Calculated properties

Crystal & Space group & System & Functional & Remark & Result & experiment \\
\hline
HgGeSb2 & R3m & +1.6% uniaxial deformation along [0001], cell otherwise fixed & r²SCAN+SOC & - & density of states within about 0.2 eV of the Fermi level 0.281 states/eV per atom & - \\
Mo4SeTe7 & P3m1 & +1% uniaxial deformation along [1-100], cell otherwise fixed & DFT (LDA) & - & energy relative to the unstrained cell 1.052 meV/atom; uniaxial stress, positive in tension 1.386 GPa & - \\
VNbO4 & Cmmm & +1.6% biaxial strain in the (001) plane, other dimensions held & DFT-PBEsol & - & density of states within about 0.2 eV of the Fermi level 0.541 states/eV per atom; spin polarisation near the Fermi level 81.31 %; largest spin moment on one atom 1.506 μB; energy relative to the unstrained cell 7.953 meV/atom; mean in-plane stress, positive in tension 7.633 GPa & - \\
CdSb & P4/mmm & - & DFT-PBEsol & - & density of states within about 0.2 eV of the Fermi level 0.469 states/eV per atom & - \\
Pt6NiSi & P4/mmm & - & DFT-PBE & - & net moment 0.00 μB per atom & - \\
NiPdPtFe & Pmm2 & - & DFT-PBE & - & lattice constant a 3.757 Å; lattice constant b 3.810 Å; lattice constant c 11.44 Å; density 12.66 g/cm³; mean distance to the nearest neighbour 2.637 Å; shortest distance from Ni to its first shell of neighbours 2.572 Å & - \\
ZnMg4Sb & R-3m & - & PET-OMAD-S (machine-learned potential) & - & volume 23.7 Å³ per atom & - \\
TiSnPb2O6 & P4mm & at p = 6 GPa & DFT-PBEsol & - & calculated smallest direct gap 1.916 eV & - \\
L12 Pd3Fe & Pm-3m & - & DFT-PBEsol & - & net moment 1.09 μB per atom & saturation moment per atom = 0.975 μB (Cu3Au type (L1_2)) \\
tetragonal lead titanate & - & - & GW (G₀W₀@LDA) & - & calculated band gap 3.20 eV & - \\
vanadium disulfide & - & 2D sheet, under an in-plane biaxial strain of +1% & PBEsol+U & - & net moment 0.33 μB per atom & - \\
Ti2CaBaO6 & P4/mmm & under biaxial strain of +4.5% in the (001) plane, other dimensions fixed & PET-MAD-S 1.6 (machine-learned potential) & - & energy relative to the unstrained cell 56.87 meV/atom; mean in-plane stress, positive in tension 14.99 GPa & - \\
InGa2N3 & R3 & - & DFT-PBEsol & - & hole mass (harmonic mean over directions) 0.283 m_e & - \\
rock-salt TaC & Fm-3m & - & DFT-PBEsol & - & energy of formation -0.69 eV per atom & formation enthalpy = -146.5 kJ/mol (298 K) \\
TiZr3N4 & R-3m & - & LAK & doubtful: it includes the strain energy of another functional's geometry & energy of formation -1.77 eV per atom & - \\
InZn8Y2Ag & Pmmm & - & vdW-DF-C09 & - & volume 17.3 Å³ per atom & - \\
Nb3WO8 & Cmmm & -1% biaxial strain in the (010) plane & DFT-PBEsol & - & density of states within about 0.4 eV of the Fermi level 0.434 states/eV per atom; energy relative to the unstrained cell 5.318 meV/atom; mean in-plane stress, positive in tension -6.931 GPa & - \\
Ni8PtCoFe2 & Amm2 & -1.2% uniaxial strain parallel to [001] & DFT-PBEsol & - & net moment 1.02 μB per atom & - \\
NbCoSn & F-43m & - & DFT-PBEsol & without LO-TO splitting & top optical phonon 259 cm⁻¹ & - \\
hcp tantalum & - & - & revTPSS & - & volume 18.2 Å³ per atom & Ta (P-421m): volume = 18.44 Å³/atom (295 K, diffraction) \\
orthorhombic barium titanate & - & +3% uniaxial deformation along [010], cell otherwise fixed & DFT-PBEsol & - & lowest optical phonon at the zone centre (negative if imaginary) -44.74 cm⁻¹; mean electronic relative permittivity 5.788; long-wavelength refractive index (mean over directions) 2.406 & unstrained BaTiO3 (P4mm): electronic permittivity = 5.8 (from n squared); unstrained BaTiO3 (orthorhombic, Amm2): refractive index = 2.395 (at 589 nm, least principal value) \\
ZrHf2CAs & R3m & - & PET-MAD-S 1.6 (machine-learned potential) & - & energy of formation -0.79 eV per atom & - \\
AsSbSeTe2 & - & 2D sheet & DFT-HSE06 & doubtful & ionization potential 5.79 eV & - \\
Li2Zn & P6/mmm & - & WC & - & density of states within about 0.2 eV of the Fermi level 0.435 states/eV per atom & - \\
Ni2Co3Fe & P3m1 & - & DFT-PBEsol & - & volume 10.5 Å³ per atom & - \\
WAl3 & I4/mmm & - & PET-OMat-S (machine-learned potential) & - & energy of formation -0.13 eV per atom & - \\
In4Cu3 & I4/mmm & - & DFT-PBEsol & - & energy of formation 0.05 eV per atom & - \\
ScAgCaN2 & R3m & - & TPSS & doubtful: it includes the strain energy of another functional's geometry & energy of formation -0.50 eV per atom & - \\
MgCuO2 & Pmn21 & - & DFT-PBE & - & energy of formation -1.46 eV per atom & - \\
MoRe3O12 & P4/mmm & - & DFT-r2SCAN & - & volume 13.4 Å³ per atom & - \\
ZnHgSiTe4 & I-4 & - & DFT-PBE & doubtful & hole mass (harmonic mean over directions) 0.229 m_e & - \\
MoLiS2 & R-3m & - & LAK & - & density of states within about 0.2 eV of the Fermi level 0.558 states/eV per atom; mean Fermi velocity 4.043 10⁵ m/s & - \\